Calculated properties

With r2SCAN meta-GGA, we obtain for Sc₄SiSe₃ in #139 a formation energy of -1.62 eV/atom.

Calculations on Tl₄In₈Sn₃Te₁₉ in #5 with r²SCAN+rVV10 yield a formation energy of -0.35 eV/atom.

Calculations on FeCu in #123 with OFR2 yield a formation energy of 0.16 eV/atom. In the lab, FeCu (alloy, Fm-3m) shows a formation enthalpy of 25.99 kJ/mol (DSC heat of decomposition into Fe and Cu).

Calculations on Cs(OF2)(PF6) in P-1 with r²SCAN+rVV10 yield a formation energy of -2.24 eV/atom.

With r²SCAN+rVV10, we obtain for Si₆O₉N₂ in #167 a formation energy of -2.70 eV/atom.

Calculations on SmIn2Ga3O9 in P63cm with r2SCAN meta-GGA yield a formation energy of -2.26 eV/atom.

With r²SCAN+rVV10, we obtain for La3MgO in Pm-3m a formation energy of -1.33 eV/atom.

Calculations on PdHg in P63/mmc with r2SCAN meta-GGA yield a formation energy of -0.05 eV/atom. Measurements on PdHg (P4/mmm) find a formation enthalpy of -11.3 kcal/mol, or -0.245 eV/atom.

Calculations on Tl₂CdSnTe₄ in #121 with r2SCAN meta-GGA yield a formation energy of -0.40 eV/atom.

Calculations on TiPdAs in #189 with r²SCAN+rVV10 yield a formation energy of -0.80 eV/atom.

With r2SCAN meta-GGA, we obtain for MnGeN2 in Pna21 a formation energy of -0.40 eV/atom.

With r2SCAN meta-GGA, we obtain for SnP in P-3m1 a formation energy of 0.01 eV/atom.